formula & space group & system & theory & remark & result & observed \\
\hline
wurtzite gallium nitride & P63mc, No. 186 & - & PBEsol & - & lattice parameter a 3.183 Å; c 5.185 Å; density 6.113 g/cm^3; average nearest-neighbor distance 1.946 Å & a = 3.19, c = 5.19 Å (hexagonal), density = 6.095 g/cm³ \\
GeSi5N8 & Pm, No. 6 & - & PBEsol & - & shortest bond length from N to its first coordination sphere 1.720 Å; longest N–X distance (X = first-shell neighbor) 1.834 Å & - \\
RbAlF4 (rubidium tetrafluoroaluminate) & Pmmn, No. 59 & - & PW91 & doubtful: it includes the strain energy of another functional's geometry & total energy with respect to the P4/mbm structure 0.57 meV per atom & - \\
CdMgSe2 & P3m1, No. 156 & - & PBE & - & formation enthalpy -0.94 eV atom⁻¹ & - \\
cubic perovskite lead titanate & - & - & HSEsol & - & computed E_gap 2.72 eV & - \\
Hf3ZrO8 & P-42m, No. 111 & uniaxial strain ∥ [001]: +1%, transverse dimensions constant & PBE & - & E(ε) − E(0) 0.757 meV per atom; uniaxial normal stress (compression negative) 2.552 GPa & - \\
NbMoS3Se & P3m1 & at 1 GPa & r2SCAN & - & average DOS within approximately ±0.2 eV of the Fermi level 0.436 states/eV per atom & - \\
HfZrO4 (HZO) & P21/c, No. 14 & +2.25% shear, axes [001] and [010] & LDA & - & hole conductivity effective mass (directional harmonic mean) 1.918 m0; E(ε) − E(0) 3.577 meV per atom; σ_shear 4.131 GPa & - \\
TiV2NbO8 & Cmmm, No. 65 & (100)-plane biaxial strain: +2.4% & r2SCAN & - & lattice parameter a 6.471 Å; unit-cell edge length b 6.705 Å; c 6.061 Å; density 4.681 g/cm^3; average nearest-neighbor distance 1.971 Å; shortest bond length from Ti to its first coordination sphere 1.950 Å & - \\
YScInN3 & I4mm, No. 107 & (100)-plane biaxial strain: -2% & MACE-MPA-0 (machine-learned potential) & - & E(ε) − E(0) 11.02 meV per atom; mean in-plane stress σ∥ (positive = tensile) -6.974 GPa & - \\
ScIn2GaO6 & R3, No. 146 & +2% [1-100] uniaxial strain & PBEsol & - & average volume per atom 11.7 Å3/atom & - \\
CdZn2In2O6 & R3m, No. 160 & (11-20)-plane biaxial strain: +1.6% & SevenNet-l3i5 (machine-learned potential) & - & E(ε) − E(0) 3.568 meV per atom; mean in-plane stress σ∥ (positive = tensile) 2.561 GPa & - \\
IrNiGeSi & Pmn21, No. 31 & - & LDA & - & average DOS within approximately ±0.2 eV of the Fermi level 0.182 states/eV per atom & - \\
InAl5As6 & Pmm2 & - & SevenNet-0 (machine-learned potential) & - & elastic-constant Debye temperature TD 312.3 K & - \\
Sc2InAl3N6 & Amm2 & - & PBE & - & density 4.905 g/cm^3; average nearest-neighbor distance 2.059 Å; lattice parameter a 4.398 Å; unit-cell edge length b 4.403 Å; c 12.93 Å; mean bond length between the Al site and its 6 nearest neighbours 2.156 Å & - \\
InAgSe & P4/mmm, No. 123 & at 15 GPa & PBEsol+D3(BJ) & - & average DOS within approximately ±0.2 eV of the Fermi level 0.341 states/eV per atom; average vF 8.333 10⁵ m/s & - \\
PbSiAs2 & R3m, No. 160 & - & PET-OMAD-S (machine-learned potential) & doubtful: it includes the strain energy of another functional's geometry & formation enthalpy 0.10 eV atom⁻¹ & - \\
NbAlN2 & P-3m1, No. 164 & (0001)-plane biaxial strain: +1.2% & r2SCAN & - & wavenumber of the lowest-lying optical phonon at the Brillouin zone centre (negative if imaginary) 204.1 1/cm & - \\
Pb2TaTiO6 & Fm-3m, No. 225 & - & PBE & doubtful: it includes the strain energy of another functional's geometry & formation enthalpy -2.19 eV atom⁻¹ & - \\
WRu3O8 & P2/m, No. 10 & (001)-plane biaxial strain: +4.5% & r2SCAN & - & lattice parameter a 4.790 Å; unit-cell edge length b 3.192 Å; c 8.585 Å; density 7.781 g/cm^3; average nearest-neighbor distance 1.944 Å; shortest bond length from O to its first coordination sphere 1.905 Å & - \\
high-temperature clinopyroxene LiCrSi2O6 & - & FM & PBE & - & average volume per atom 10.5 Å3/atom & LiCrSi2O6 (C2/c): volume = 10.15 Å³/atom (335 K, diffraction) \\
CuGaBS4 & I-4 & - & PBE & - & formation enthalpy -0.39 eV atom⁻¹ & - \\
AuGaTe2 & R3m, No. 160 & - & PBE & - & computed E_gap 0.00 eV & - \\
HfTaNb2C4 & C2/m, No. 12 & (001)-plane biaxial strain: -2% & PBEsol & - & longest Nb–X distance (X = first-shell neighbor) 2.261 Å; lattice strain perpendicular to the (001) planes 1.093 % & - \\
ZrSi3O8 & Cmmm, No. 65 & - & LAK & - & computed direct band gap 3.682 eV & - \\
CaMg2Sb2 & P-3m1, No. 164 & lattice parameters set to CaMg2Bi2 values & RPBE & - & computed E_gap 1.08 eV & - \\
MnCoGe & P63/mmc, No. 194 & (0001)-plane biaxial strain: +1% & LDA & - & average DOS within approximately ±0.2 eV of the Fermi level 0.726 states/eV per atom; spin polarization near the Fermi level -7.77 %; maximum atom-resolved spin moment 2.886 Bohr magnetons & MnCoGe (hexagonal Ni2In-type, P63/mmc): ordered moment = 2.4 μB (for Mn, NMR) \\
beta-sodium disulfide & - & (0001)-plane biaxial strain: -0.5% & PBEsol & - & average volume per atom 21.4 Å3/atom & unstrained NaS (R-3m): volume = 26.23 Å³/atom (diffraction) \\
HfWO5 & Pmn21, No. 31 & (100)-plane biaxial strain: +1% & PBE & - & computed direct band gap 1.021 eV & - \\
zinc-blende gallium bismuthide & - & (110)-plane biaxial strain: -3% & PBE & - & average DOS within approximately ±0.2 eV of the Fermi level 0.120 states/eV per atom; E(ε) − E(0) 13.27 meV per atom; mean in-plane stress σ∥ (positive = tensile) -2.150 GPa & - \\
InGa7Se8 & P3m1 & - & MACE-MPA-0+D3(BJ) (machine-learned potential) & - & formation enthalpy -0.58 eV atom⁻¹ & - \\
Sc2PBr & P4/mmm & at 12 GPa & PBE & without LO-TO splitting & highest-frequency Γ mode without LO–TO splitting 265 1/cm & - \\